Simulation summary

We ran TPSS on AgSb2AlS5 (P3m1) (remark: doubtful: it includes the strain energy of another functional's geometry) and found that its formation energy is -0.3 eV atom⁻¹. When TiHI (P63/mmc) is calculated with SevenNet-0 (machine-learned potential), the formation energy is -0.2 eV atom⁻¹. When TaNbC2 (P-6m2) is calculated with PW91, the formation energy is -0.2 eV atom⁻¹. We ran PET-OMat-S (machine-learned potential) on Mo2VN3 (P-6) and found that its formation energy is -0.6 eV atom⁻¹. We ran SevenNet-l3i5 (machine-learned potential) on Hf3SnO8 (P-4m2) and found that its formation energy is -3.0 eV atom⁻¹. We ran PBE+U on SrCr2Si2O8 (P-3c1) and found that its formation energy is -2.8 eV atom⁻¹. We ran DFT (r2SCAN) on LuS (P63/mmc) and found that its formation energy is -2.0 eV atom⁻¹. As measured, LuS (Fm-3m) has a formation enthalpy of -416.6 kJ/mol, or -2.159 eV/atom (powder, 298 K, Knudsen effusion mass spectrometry with Gibbs-Duhem integration). We ran DFT (PBEsol) on SrAl2PbO6 (P4/mmm) and found that its formation energy is -2.3 eV atom⁻¹.